Computed values

[optB88-vdW] GeSe (Pmn21): volume = 24.4 Å³/atom [measured: GeSe (Pnma): volume = 22.91 Å³/atom (diffraction)]
[DFT (LDA)] GaAl3P3Sb (Pmm2): formation energy = -0.43 eV/atom
[revPBE0+SOC] Sn₂Ge₃SeTe₄ (R3m, No. 160), -2.4% biaxial strain in the (11-20) plane: computed smallest direct gap = 0.758 eV
[DFT-r2SCAN] K2SrTa2O7 (I4/mmm), at 3 GPa: lowest optical phonon at the zone centre (negative if imaginary) = 69.43 cm⁻¹, mean electronic relative permittivity = 3.866, long-wavelength refractive index (mean over directions) = 1.966, birefringence (extraordinary less ordinary index) = -0.102